First-principles data

crystal & space group & system & theory & remark & result & experiment \\
\hline
Nb$_{5}$Bi & Cmmm & (100)-oriented surface, 4.6 Å film & AM05 & - & work function 3.89 eV & - \\
Rh$_{7}$Co & Fm$\bar{3}$m & $\mathrm{Ni_{Co}}$, 1 in 4 & MS0 & not the ground state & density of states within about 0.4 eV of the Fermi energy 1.065 states/eV per atom; spin polarization near the Fermi level 3.55 %; net spin magnetic moment per cell 11.34 μ_B; highest spin magnetic moment among all atomic sites 2.267 μ_B & - \\
SrAl$_{2}$As$_{2}$ & R$\bar{3}$m & $\mathrm{Al_{i}}^{0}$, 35-atom cell & DFT (r2SCAN) & - & largest displacement of a host atom 0.119 Å & - \\
CaSn$_{4}$Se$_{5}$ & Immm & $\mathrm{V_{Sn}}^{0}$ (site 2 of 2), 30-atom cell & DFT (PBEsol) & - & computed largest gap near E$_{F}$ 0.245 eV; computed energy of the lowest unoccupied state relative to the highest occupied state 0.000 eV & - \\
HfRuNiSi2 & I-4m2 & (100) surface, 3.8 Å film & DFT (LDA) & - & work function 4.62 eV & - \\
Pd5Ag4Zn & P4/mmm & (110) surface, 4.0 Å film & HSE12 & - & density of states within about 0.2 eV of the Fermi energy 0.182 states/eV per atom & - \\
orthorhombic Ba$_{2}$SiO$_{4}$ & Pnma & $\mathrm{Fe_{Si}}$, 1 in 4 & r²SCAN+rVV10 & - & net spin magnetic moment per cell 4 μ_B; highest spin magnetic moment among all atomic sites 2.893 μ_B & - \\
B1 ZrC & - & $\mathrm{Mn_{Zr}}$, 1 in 16 & DFT (r2SCAN) & - & density of states within about 0.4 eV of the Fermi energy 0.139 states/eV per atom; spin polarization near the Fermi level 3.70 %; net spin magnetic moment per cell 2.842 μ_B; highest spin magnetic moment among all atomic sites 3.065 μ_B & - \\
Na2PtC6N6 & P-31m & - & SevenNet-l3i5+D3(BJ) (machine-learned potential) & - & compression modulus 20 GPa & - \\
MoPt2Si3 & Pmc21 & neutral Mo interstitial, 24-atom cell, from the pure elements & WC & doubtful: it includes the strain energy of another functional's geometry & energy of formation 4.14 eV & - \\
Ag$_{3}$AsS$_{4}$ & Pmn2$_{1}$ & $\mathrm{Ga_{As}}$, 1 in 4 & hybrid DFT (HSE06) & doubtful & computed largest gap near E$_{F}$ 1.330 eV & - \\
Mg$_{14}$GaSn & P$\bar{6}$m2 & $\mathrm{V_{Mg}}^{0}$ (next to 1 Ga, 10 Mg and 1 Sn), 32-atom cell & DFT (PBEsol) & - & density of states within about 0.4 eV of the Fermi energy 0.428 states/eV per atom & - \\
Ba$_{2}$SiGeTe$_{6}$ & P1 & - & DFT (LDA) & doubtful: it includes the strain energy of another functional's geometry & ΔE$_{f}$ -0.68 eV per atom & - \\
SiSbTe₃ & R3̄ & - & HSE12s & - & computed smallest valence-to-conduction band gap at the same k-point 0.921 eV; hole conductivity effective mass (directional harmonic mean) 0.666 m_0 & band gap 0.6 eV (powder, optical absorption edge) \\
BaHfS3 & R-3c & (10-10) surface, 6.1 Å film & DFT (r2SCAN) & - & surface energy γ 0.69 J m⁻² & - \\
Mg4TeSe3 & Pm-3m & - & M06-SX & - & E$_{onset}$ (α = 10 μm⁻¹) 4.277 eV; reflectance (589 nm) 19.31 %; n(589 nm) 2.568; extinction coefficient k at 589 nm 0.000; n(193 nm) 2.438; extinction coefficient k at 193 nm 2.585 & - \\